* Ba2TiSnO6 in Amm2, uniaxial strain ε = -1% along [001]: SevenNet-l3i5+D3(BJ) (machine-learned potential) mean atomic volume 13.7 Å3/atom
* Ta2Nb2CN3 in P-6m2, (0001)-plane biaxial strain: -0.8%: PBE (remark: doubtful) density of states within about 0.2 eV of the Fermi energy 0.400 states/eV per atom, energy relative to the unstrained structure 2.188 meV atom⁻¹
* strontium cerate in P3m1, (0001)-plane biaxial strain: -1%: PBEsol+U energy relative to the unstrained structure 2.420 meV atom⁻¹, mean in-plane stress (negative in compression) -2.568 GPa
* InGa2BN4 in P3m1: HSEsol calculated minimum direct band gap 2.007 eV
* alpha-silicon nitride in P31c: PW91 hole conductivity effective mass (directional harmonic mean) 1.394 m_e
* aluminum, at p = 4.5 GPa: PET-OMat-S (machine-learned potential) mean atomic volume 15.6 Å3/atom [experiment: Al (Fm-3m) at ambient pressure: volume = 16.60 Å³/atom (diffraction)]
* GeSb2Te4, sheet, +2% uniaxial strain along a shortest lattice vector: PBE (remark: doubtful) IP 4.59 eV
* SnPtS4 in P3m1, uniaxial strain ε = -2.4% along [11-20]: LDA calculated band gap Eg 0.51 eV
* Al2PSb in R3m: r2SCAN mean atomic volume 24.8 Å3/atom
* ordered Mg0.2Zn0.8O in P3m1: rigid-ion Morse (force field) mean atomic volume 11.7 Å3/atom
* ScInSe3, sheet: LDA mean nearest-neighbour (NN) spacing 2.631 Å, separation of the outermost nuclei along the surface normal 6.330 Å, a 3.816 Å, unit-cell parameter b 6.689 Å, Sc-site bond length averaged over the 6 nearest neighbours 2.682 Å
* HfZr2SiO8 in Amm2, in the unit cell of HfZr2TiO8: LAK calculated band gap Eg 3.94 eV